Calculated properties

Crystal & Space group & System & Method & Remark & Result & experimental value \\
\hline
ZrSn$_{3}$S$_{7}$Te & P3m1 & lattice fixed to that of TiSn$_{3}$S$_{7}$Te & r2SCAN+rVV10 & - & electronic density of states near the Fermi level (within about 0.4 eV) 0.171 states/eV per atom & - \\
SrPbSn$_{2}$O$_{6}$ & I$\bar{4}$2m & -1.5% isotropic strain within the (100) plane & r²SCAN & - & hole eff. mass (directional harmonic avg.) 1.522 m_0; 50th-percentile optical transition energy 7.970 eV; energy difference ΔE with respect to the unstrained lattice 6.390 meV/atom; average in-plane normal stress (+ tensile, − compressive) -4.908 GPa & - \\
Nb$_{2}$GeAs$_{3}$ & P$\bar{4}$m2 & - & r²SCAN & - & formation energy from the elements -0.47 eV/atom & - \\
TiVIr6 & P-6m2 & at 20 GPa & PBEsol & - & electronic density of states near the Fermi level (within about 0.2 eV) 0.546 states/eV per atom & - \\
Ga5Al3Se7S & P3m1 & at 0.5 GPa & r²SCAN & doubtful & CBM effective mass 0.60 m_0 & - \\
Ta$_{3}$Cu$_{5}$ & P4/mmm & (001) plane strained biaxially by +2.4%, remaining dimensions unchanged & PBEsol & doubtful & energy difference ΔE with respect to the unstrained lattice 18.63 meV/atom & - \\
LuTiTaO$_{6}$ & P$\bar{3}$1c & - & PBEsol & - & calculated direct gap E$_{g}$,dir 3.313 eV & - \\
NbW$_{2}$Ge$_{2}$Si$_{4}$ & Fmm2 & uniaxially strained by -0.75% along [010] & r²SCAN & - & electronic density of states near the Fermi level (within about 0.2 eV) 0.270 states/eV per atom; energy difference ΔE with respect to the unstrained lattice 1.104 meV/atom; σ (uniaxial, tension positive) -3.375 GPa & - \\
In$_{4}$Al$_{2}$P$_{5}$As & P3m1 & - & rMGGAC & - & calculated direct gap E$_{g}$,dir 1.935 eV & - \\
ordered InP$_{0.6}$As$_{0.4}$ & C2 & - & PBEsol & - & lowest optical phonon frequency at Γ (imaginary shown as negative) 63.25 cm-1 & - \\
WCrNi$_{6}$ & Pmm2 & uniaxially strained by -2% along [010] & PBEsol+DMFT & - & maximum dynamically screened moment of a d shell in the paramagnetic state 1.571 μB; max. d-shell μ$_{inst}$ 2.579 μB; quasiparticle mass renormalisation 1.954 & - \\
CsZnP & P-6m2 & - & r2SCAN+D3(BJ)+SOC & doubtful & CBM effective mass 0.37 m_0 & - \\
PbZnTe$_{2}$ & R3m & +1% isotropic strain within the (0001) plane & GW (G₀W₀@r2SCAN) & - & calculated E$_{g}$ 1.25 eV & - \\
ordered SrZr$_{0.5}$Hf$_{0.5}$O$_{3}$ & C2/m & - & r²SCAN & - & calculated density 6.508 g cm⁻³; average nearest-neighbor distance 2.167 Å; a 10.02 Å; unit-cell parameter b 5.808 Å; lattice parameter c 5.826 Å; β (conventional cell) 125.5 ° & - \\
WSbBi & I4/mmm & - & vdW-DF-C09 & - & calculated E$_{g}$ 0.00 eV & - \\
Ba5Bi4 & Cmce & at 1 GPa & HSE06 & - & calculated direct gap E$_{g}$,dir 0.847 eV & - \\
Sc$_{4}$WMn$_{5}$ & P4/mmm & FM & PBEsol & - & formation energy from the elements 0.09 eV/atom & - \\
Ru2Ir9Co & P4/mmm & at 1.5 GPa & r²SCAN & - & V/N 13.9 Å³ per atom & - \\
W$_{3}$GaC$_{2}$ & P6$_{3}$/mmc & - & r²SCAN & - & formation energy from the elements 0.17 eV/atom & - \\
indium(II) selenide & - & atomically thin sheet, ε = +1.6% along the shortest lattice translation, zero transverse strain & PBEsol & - & CBM effective mass 0.17 m_0 & - \\
Cu2BiSbS2H4 & Amm2 & - & AM05 & - & electronic density of states near the Fermi level (within about 0.2 eV) 0.051 states/eV per atom & - \\
3R-silver aluminium oxide & - & -2.4% [1$\bar{1}$00] uniaxial strain, lateral dimensions fixed & LDA & - & energy difference ΔE with respect to the unstrained lattice 6.579 meV/atom; σ (uniaxial, tension positive) -8.514 GPa & - \\
Ni7Cu2 & C2/m & - & PBEsol & - & total magnetic moment per atom 0.40 Bohr magnetons per atom & - \\
Mg$_{2}$HfGa & P4/mmm & - & HSEsol & - & lowest optical phonon frequency at Γ (imaginary shown as negative) 141.6 cm-1 & - \\
tetragonal zircon BiVO4 & I41/amd & +1.6% biaxial strain in the (100) plane & r²SCAN & - & V/N 14.7 Å³ per atom & unstrained BiVO4 (I41/amd): volume 14.63 Å³/atom (diffraction) \\
V8Re & I4/mmm & - & PBEsol & - & electronic density of states near the Fermi level (within about 0.2 eV) 1.308 states/eV per atom & - \\
Rb3ErV2O8 & P-3m1 & - & PBEsol+SOC & not the ground state & total magnetic moment per atom 0.20 Bohr magnetons per atom & - \\
ordered Zn$_{0.5}$Hg$_{0.5}$AsP & C2 & C2 atomic arrangement with 83% mixed pairs & PET-MAD-S 1.6 (machine-learned potential) & - & V/N 22.3 Å³ per atom & - \\
Ta$_{2}$Pt & I4/mcm & - & PBEsol & - & V/N 17.3 Å³ per atom & - \\
TaPt$_{2}$S$_{2}$Se$_{4}$ & P3m1 & - & MS-B86bl & doubtful: it includes the strain energy of another functional's geometry & formation energy from the elements -0.44 eV/atom & - \\
WRu$_{6}$Si$_{5}$ & Cmmm & - & PET-OMat-S (machine-learned potential) & - & formation energy from the elements -0.40 eV/atom & - \\
InGa$_{4}$AlP$_{6}$ & Pmm2 & - & HSE06 & - & a 3.907 Å; unit-cell parameter b 3.909 Å; lattice parameter c 16.65 Å; calculated density 3.961 g cm⁻³; average nearest-neighbor distance 2.384 Å; shortest P–neighbor distance in the first coordination shell 2.365 Å & - \\